Simulation summary

monoclinic C8H28F10N4O2Ti2 (P2_1/c) (under 2.5 GPa) was studied in LC-ωPBE (remark: not the ground state), where its maximum local spin moment equals 0.881 Bohr magnetons.

trigonal TaMo3Se7Te (P3m1) was studied in r2SCAN+D3(BJ), where its density of states within about 0.4 eV of the Fermi energy equals 0.222 states/eV per atom.

In the lab, AuZn2Ag (Fm-3m) shows a volume of 15.60 Å³/atom (diffraction). tetragonal AuZn2Ag (P4/mmm) was studied in LDA, where its average volume per atom equals 14.7 Å3/atom.

Within r2SCAN, monoclinic HfZrMo4O16 (Pm) (+1.6% (001) biaxial strain, out-of-plane dimension fixed) is found to have an E(ε) − E(0) of 3.328 meV/atom and an avg. in-plane stress (+ = tension) of 2.008 GPa.

Within BEEF-vdW, orthorhombic CoRuNi2 (Pmm2) (ordered P4mm structure) (remark: doubtful: it includes the strain energy of another functional's geometry) is found to have a total energy with respect to the Pmm2-ordered phase of 7.151 meV/atom.

In the lab, Cu2O (Pn-3m) shows a volume of 12.96 Å³/atom (diffraction). cuprite cuprous oxide was studied in rigid-ion Morse (force field), where its average volume per atom equals 13.0 Å3/atom.

cubic Pd7Pb (Fm-3m) (under 6 GPa) was studied in HSE06, where its calculated band-gap energy equals 0.00 eV.

monoclinic Ga2Ge2O7 (C2/c) was studied in MACE-MPA-0 (machine-learned potential), where its Θ_D (elastic) equals 454.1 K.

Within LDA, Ag2AuGaF6 (C2/m) is found to have an average electron effective mass of 0.85 m_e.

CH3N3O2S (P-1) (at 0.5 GPa) was studied in r2SCAN+D3(BJ), where its lowest zone-center optical phonon frequency (negative if imaginary) equals 51.73 cm⁻¹.

Within r2SCAN, ZnMn2SnO6 (R3) (spins ferromagnetic) is found to have a ΔE_f of -1.87 eV per atom.

Within LDA, Ba4Ga6O12S (I-43m) (on the lattice of Sr4Ga6O12S) is found to have a calculated E_g^dir of 2.326 eV.